DFT results

At the GGA-PBE level, Cr2Fe2C [P4/mmm] (remark: doubtful) shows a lattice constant a of 3.681 Å, a lattice constant c of 3.835 Å, a density of 7.277 g/cm³, a mean distance to the nearest neighbour of 2.008 Å, a shortest distance from Cr to its first shell of neighbours of 1.917 Å and a longest distance from Cr to its first shell of neighbours of 2.658 Å.
According to HSE06@PBE, B3 BeS (-0.75% uniaxial strain along [001]) has a calculated smallest direct gap of 6.785 eV.
According to MACE-MPA-0 (machine-learned potential), TaNbCr3Mn [R3m] (remark: without LO-TO splitting) has a highest zone-center phonon frequency of 322 cm⁻¹.
At the CHGNet 0.3.0 (machine-learned potential) level, BaSrV2O6 [P-6m2] shows a volume of 14 Å³ per atom.
According to PET-OMat-S (machine-learned potential), CdInAlO4 [Imma] (+2.4% biaxial strain in the (001) plane) has a volume of 13 Å³ per atom.
According to PET-OMAD-S (machine-learned potential), MgAl2S2Se2 [I41md] (remark: without LO-TO splitting) has a highest zone-center phonon frequency of 394 cm⁻¹.
At the PBE0@PBE level, Pb2CdCl6 [P3m1] shows a calculated smallest direct gap of 4.520 eV.
At the PET-OMAD-S (machine-learned potential) level, Al2Ga2NAs3 [Pm] shows a formation energy of -0.3 eV per atom.
According to GGA-PBE, hexagonal Laves phase TaCr2 (+2.4% biaxial strain in the (11-20) plane) has a volume of 14 Å³ per atom. Experimentally, unstrained TaCr2 (P63/mmc) has a volume of 14.11 Å³/atom (diffraction).
According to PW91, Ag2S [Pn-3m] (remark: doubtful: it includes the strain energy of another functional's geometry) has a formation energy of -0.1 eV per atom. Experimentally, Ag2S (acanthite, P21/c) has a formation enthalpy of -32.6 kJ/mol (298.15 K).
At the PBE+D3(BJ) level, CaSnO2 [P4mm] (on the lattice of PbSnO2) shows a lowest optical phonon at the zone centre (negative if imaginary) of 154.7 cm⁻¹.
At the GGA-PBEsol level, YGaAl4N6 [Cm] (+4.5% biaxial strain in the (100) plane) shows a hole mass (harmonic mean over directions) of 1.290 m_e, an energy relative to the unstrained cell of 35.86 meV/atom and a mean in-plane stress, positive in tension of 9.611 GPa.
According to DFT-LDA, ordered GaP0.5As0.5 [Cmm2] (-1% uniaxial strain along [100]) has a mean electron effective mass of 0.06 electron masses.
At the r2SCAN meta-GGA level, ordered Sc0.8Ga0.2N [Immm] shows a bulk modulus of 214 GPa.
At the GGA-PBE level, PdPb2 [I4/mcm] (at 1.5 GPa) shows a volume of 25 Å³ per atom. Experimentally, PdPb2 (I4/mcm) at ambient pressure has a volume of 22.95 Å³/atom (diffraction).
According to SevenNet-0 (machine-learned potential), Sb [Fm-3m] has an elastic constant C11 of 46.73 GPa, an elastic constant C12 of 54.91 GPa and an elastic constant C44 of 5.05 GPa.